DyLiO2 in P2_1/c, no. 14 by HSE (remark: 4f levels left out) → computed minimum vertical gap between the valence and conduction bands 5.59 eV
Fe3Mo2Nb2 in P6/mmm, no. 191 by r²SCAN → heat of formation 0.01 eV per atom
Mn3P2 in P4_2/mcm, no. 132 by r²SCAN+rVV10 → density 4.23 g cm⁻³, decomposition energy (negative if stable) 73 meV atom⁻¹, E_coh per atom 4.01 eV per atom [measured: Mn3P2 (phase not stated): density 5.12 g/cm³ (291 K)]
CaLi2Se4Th in Pm, no. 6 by rev-vdW-DF2 → density 4.71 g cm⁻³, decomposition energy (negative if stable) 58 meV atom⁻¹
BiCsS2 in P6_3/mmc, no. 194 by r²SCAN → high-frequency dielectric constant ε_∞ (r2SCAN) 7.01
OTeTh in P4/nmm, no. 129 by HSE → computed minimum vertical gap between the valence and conduction bands 0.89 eV [measured: optical gap 1.45 eV (at an unstated temperature, by optical absorption, on a single crystal)]
AgBiK2 in Cmcm, no. 63 by HSEsol → V/N 35.0 Å^3/atom [measured: AgBiK2 (C2221): volume 35.01 Å³/atom (diffraction)]
CuMg3NiSb3 in P3m1, no. 156 by r²SCAN → compression modulus 68 GPa